DFT results

crystal & space group & case & functional & remark & V/N [Å3/atom] & expt. \\
\hline
Pd$_{2}$CaSiP & I4mm & [100] axis strained uniaxially by +0.5% & PET-OMat-S (machine-learned potential) & - & 17 & - \\
HfVCN & R3m & [1-100] axis strained uniaxially by +1.5% & PET-MAD-S 1.6 (machine-learned potential) & - & 10 & - \\
Ca$_{6}$LiNa$_{2}$N$_{3}$Se$_{3}$ & C2/m & -1.5% isotropic strain within the (100) plane & PBEsol & - & 19 & - \\
Al$_{4}$PtNiCo$_{4}$Ir$_{2}$Ti$_{4}$ & I-42m & [001] axis strained uniaxially by -2% & CHGNet 0.3.0 (machine-learned potential) & - & 13 & - \\
Ga$_{2}$MnBa$_{2}$O$_{6}$ & R-3m & under 5 GPa pressure & r2SCAN & - & 14 & - \\
Sb$_{2}$Se$_{2}$Te & R-3m & under 1 GPa pressure & rVV10 & - & 29 & Sb2Se2Te (R3m) at ambient pressure: volume 28.79 Å³/atom (diffraction) \\
InAu$_{2}$Ti$_{3}$ & P4/mmm & under 16 GPa pressure & HSE06 & doubtful & 16 & - \\
Cr$_{2}$Ca$_{2}$O$_{5}$ & P4/mmm & - & HSE06 & not the ground state & 12 & - \\
SnAgMn$_{2}$Se$_{4}$ & I-42m & - & r2SCAN & - & 27 & - \\
PbCdSe2 & I-42d & - & PBEsol & - & 33 & - \\
NiCo$_{5}$S$_{8}$ & F-43m & - & r2SCAN & - & 14 & - \\
FeLa$_{2}$MgO$_{6}$ & C2/m & - & PET-OMat-S (machine-learned potential) & - & 12 & - \\
Ta2MoSi2 & P4/mbm & - & PET-OMat-S (machine-learned potential) & - & 15 & - \\
GaPtV & P6$_{3}$/mmc & - & rMS-RPBEl & not the ground state; doubtful & 14 & - \\
Hf$_{5}$C$_{4}$O & Immm & - & HSE06 & - & 12 & - \\
D019 GaFe$_{3}$ & P6$_{3}$/mmc & [0001] axis strained uniaxially by -2% & CHGNet 0.3.0 (machine-learned potential) & - & 12 & unstrained GaFe3 (Pm-3m): volume 12.67 Å³/atom (diffraction) \\